AlCl3 [C2/m], +2.4% biaxial strain in the (001) plane | HSE06@PBE | computed energy gap 6.51 eV
Hf3N4 [I-43d] | HSE06@PBE | computed energy gap 2.99 eV; vs experiment: Hf3N4 (cubic Th3P4 type, I-43d): band gap = 1.8 eV (nearly direct; spectroscopy combined with theory, soft X-ray spectroscopy)
VSn2 [P6422], +3.6% uniaxial strain along [0001] | r²SCAN+rVV10 | computed energy gap 0.00 eV
ordered Cd0.25Zn0.75Te [Cm] | GGA-PBEsol | computed energy gap 0.97 eV
ordered W0.5Mo0.5Se0.5Te1.5 [P3m1] | HSE06@PBE | computed energy gap 1.05 eV
MoO3, sheet, +0.5% biaxial strain in its plane | GGA-PBE | computed energy gap 1.99 eV
Y2TaNbO8 [C222], at 1.5 GPa | HSE06@PBE | computed energy gap 4.03 eV
InSbSe3 [R3m], +0.75% biaxial strain in the (0001) plane | r²SCAN+D3(BJ) | computed energy gap 0.66 eV; vs experiment: unstrained InSbSe3 (α, orthorhombic): band gap = 1.1 eV
SnAl2SiO6 [R3], on the lattice of SnAl2GeO6 | HSE06@PBE | computed energy gap 3.02 eV
K5CuSb2 [R-3m] | vdW-DF-cx | computed energy gap 0.98 eV
SrMnO3 [Pm-3m] | LAK (remark: not the ground state) | computed energy gap 0.00 eV; vs experiment: SrMnO3 (4H hexagonal perovskite, P63/mmc): band gap = 2.5 eV (film, UV-Vis transmission)
Si5GeN8 [Cc] | r²SCAN | computed energy gap 4.69 eV
Ba2ZrSnO6 [Fm-3m] | GGA-PBE | computed energy gap 4.00 eV; vs experiment: BaZr0.5Sn0.5O3 (alloy, Pm-3m): band gap = 4.2 eV (UV-vis diffuse reflectance at room temperature)
BaHgF4 [R-3m], on the lattice of BaCdF4 | HSE06@PBE | computed energy gap 4.40 eV
ordered Ga0.5Al0.5Sb0.75As0.25 [Pm] | HSE06@PBE | computed energy gap 0.83 eV
K4ZnP2 [R-3m], +0.5% biaxial strain in the (0001) plane | RPBE | computed energy gap 1.12 eV